* orthorhombic SnZrS4 in Imma, No. 74, (110) face, t_film = 10.2 Å: HSE06@PBE ionisation energy 6.8 eV
* orthorhombic ordered Cd0.5Zn0.5Se in Pmc21, No. 26, (010) face, t_film = 21.6 Å: r2SCAN ionisation energy 5.8 eV
* MgCdZn2O4 in Amm2, (010) surface, 7.9 Å film: PBEsol ionisation energy 5.6 eV
* indium antimonide (InSb), (110) face, t_film = 4.6 Å: WC ionisation energy 4.7 eV [observed: ionisation energy = 4.77 eV (single crystal, (110) face, photoelectric threshold)]
* monoclinic ordered WS1.5Se0.5 in Pm, No. 6, isolated sheet, 2-layer slab: LDA (remark: doubtful) ionisation energy 5.1 eV
* hexagonal boron phosphide (BP) in P63/mmc, No. 194, isolated sheet, 1L: LDA ionisation energy 5.3 eV
* keatite (silica), (001) face, t_film = 4.6 Å: PW91 ionisation energy 6.3 eV [observed: SiO2 (amorphous): ionisation energy = 9.4 eV]
* orthorhombic boron nitride (BN) in Fmm2, No. 42, isolated sheet, 5-layer slab: optB88-vdW ionisation energy 6.0 eV
* InAlP2 in Pmc21, (010) surface, 13.8 Å film: PBEsol ionisation energy 5.4 eV
* zinc-blende GaP in F-43m, (110) surface, 9.6 Å film: HSE06@PBE ionisation energy 5.8 eV [observed: ionisation energy = 5.95 eV ((110) face)]
* 3R-MoSe2 in R3m, sheet, 5 layers: PBE+D3(BJ) (remark: doubtful) ionisation energy 4.7 eV
* germanium monosulfide (GeS), lead substituting for germanium in a sheet, sublattice concentration 1/16: r2SCAN+rVV10 (remark: doubtful) ionisation energy 5.3 eV
* trigonal ordered Mg0.5Zn0.5O in P3m1, No. 156, (11-20) face, t_film = 8.2 Å: PBEsol+D3 ionisation energy 5.5 eV
* InGaSSe, sheet: PBEsol ionisation energy 5.8 eV
* orthorhombic lead(II) fluoride (PbF2) in P212121, No. 19, (001) face, t_film = 8.0 Å: PBEsol ionisation energy 6.5 eV
* hexagonal AlScY2O6 in P-6m2, No. 187, (11-20) face, t_film = 3.5 Å: LDA ionisation energy 6.2 eV